First-principles data

| crystal | space group | system | theory | remark | result | experimental value |
|---|---|---|---|---|---|---|
| Ni₂Pd₅Sb | I4/mmm | - | hybrid DFT (HSE06) | - | net moment 0.39 μB per atom | - |
| CdB₂O₄ | Cccm | - | MACE-MPA-0 (machine-learned potential) | - | volume 9.8 Å³ per atom | - |
| GaAlNb₆ | Pm3̄ | at the lattice parameters of Nb₆AlSn | HSE03 | - | density of states within about 0.2 eV of the Fermi level 1.184 states/eV per atom | - |
| PtTiS₂Se₂ | P3̄m1 | under biaxial strain of -2.25% in the (112̄0) plane, other dimensions fixed | r2SCAN+rVV10 | - | mean distance to the nearest neighbour 2.453 Å; shortest distance from Pt to its first shell of neighbours 2.472 Å; longest distance from Pt to its first shell of neighbours 2.478 Å | - |
| PbSn₃Pd₂ | Pn3̄m | - | DFT-PBEsol | doubtful | density of states within about 0.4 eV of the Fermi level 0.401 states/eV per atom | - |
| Ag₂RuO₂F₄ | C2/m | under biaxial strain of -2% in the (010) plane | PET-OMat-S (machine-learned potential) | doubtful: it relaxed to a cell whose proportions differ from the given one's by over 8% | energy relative to the unstrained cell 0.629 meV/atom; mean in-plane stress, positive in tension -0.312 GPa | - |
| C14H14Cl2N2OZn | P-1 | - | DD-RSH-CAM | - | computed band gap 4.37 eV | - |
| Pt₃Co₂ | C2/m | - | EAM (force field) | - | bulk modulus 259 GPa | - |
| MnLiNa₂H₆ | P3̄m1 | - | DFT-PBEsol | - | volume 11.1 Å³ per atom | - |
| cubic PbVO3 | Pm-3m | - | hybrid DFT (HSE06) | - | computed band gap 0.00 eV | - |
| MoF6 | P-31m | - | vdW-DF2 | - | volume 14.6 Å³ per atom | MoF6 (Pnma): volume 14.21 Å³/atom (diffraction) |
| VTiS₂ | P312 | - | DFT (r2SCAN) | - | density of states within about 0.4 eV of the Fermi level 0.725 states/eV per atom; energy relative to the P-31m order -3.668 meV/atom | - |
| Pt₂VS₆ | P3̄m1 | under 8 GPa | rev-vdW-DF2 | - | density of states within about 0.2 eV of the Fermi level 0.305 states/eV per atom; spin polarisation near the Fermi level 62.79 %; largest spin moment on one atom 1.241 μB; magnetocrystalline anisotropy (positive for an easy axis) 0.018 meV/atom; magnetocrystalline anisotropy per volume (positive for an easy axis) 0.182 MJ/m³; orbital moment of the most magnetic element -0.026 μB | - |
| Zn₆CuRuSr₂ | C2/m | - | PET-MAD-S 1.6 (machine-learned potential) | - | energy of formation -0.20 eV per atom | - |
| Ni₄CoFe₃ | P4/mmm | at the lattice parameters of Fe₃CoPt₄ | DFT-PBEsol | - | density of states within about 0.2 eV of the Fermi level 1.020 states/eV per atom; spin polarisation near the Fermi level -64.08 %; largest spin moment on one atom 2.883 μB | - |
| Mn₂TaHf | I4₁/amd | - | DFT-PBEsol | - | computed band gap 0.00 eV | - |
| UPTe | I4/mmm | - | DFT-PBEsol | - | density of states within about 0.2 eV of the Fermi level 2.005 states/eV per atom; spin polarisation near the Fermi level 72.35 %; largest spin moment on one atom 1.322 μB | ordered moment 1.44 μB (for U, 4.2 K, neutron powder diffraction) |
| InAl4P4N | Imm2 | - | DFT-PBEsol | doubtful | mean electronic relative permittivity 8.909; long-wavelength refractive index (mean over directions) 2.985 | - |
| TaRh2 | Cmmm | +0.75% biaxial strain in the (100) plane | DFT (r2SCAN) | - | longest distance from Rh to its first shell of neighbours 2.898 Å; strain normal to the (100) plane -0.818 % | - |
| CuCoCaSi₂ | I4̄m2 | - | hybrid DFT (HSE06) | - | Poisson's ratio (Hill average) 0.271; longitudinal speed of sound in a polycrystal 6.399 km/s; transverse speed of sound in a polycrystal 3.586 km/s; elastic Debye temperature 477.6 K | - |
| C3H6N6O5 | P21/c | at 1.5 GPa | r2SCAN+D3(BJ) | - | lattice constant a 9.861 Å; lattice constant c 9.934 Å; density 1.931 g/cm³; mean distance to the nearest neighbour 1.178 Å; shortest distance from N to its first shell of neighbours 1.009 Å; longest distance from N to its first shell of neighbours 1.386 Å | C3H6N6O5 (P21/c): a = 10.165, b = 7.812, c = 9.959 Å (173 K, X-ray diffraction, on the paper's own axes) |
| AlTi₃Ag₃Co | C222 | - | DFT (r2SCAN) | - | density of states within about 0.2 eV of the Fermi level 0.696 states/eV per atom; spin polarisation near the Fermi level 12.49 %; largest spin moment on one atom 1.389 μB | - |
| BaRb₂SiSe₄ | I4̄2m | - | hybrid DFT (HSE06) | - | density 3.666 g/cm³; mean distance to the nearest neighbour 2.670 Å; lattice constant a 8.678 Å; lattice constant c 7.846 Å; mean distance from the Rb site to its 4 nearest neighbours 3.357 Å | - |
| AlNi₄Hf₂Mg | P3̄m1 | under biaxial strain of +0.5% in the (101̄0) plane | mBEEF | - | density of states within about 0.2 eV of the Fermi level 0.598 states/eV per atom | - |